When Bi2O3 (P-421c) is measured, the bulk modulus is 38 GPa (powder, synchrotron X-ray diffraction in a diamond anvil cell). When bismuth oxide in P-42_1c is calculated with r²SCAN+rVV10, the bulk modulus is 42 GPa.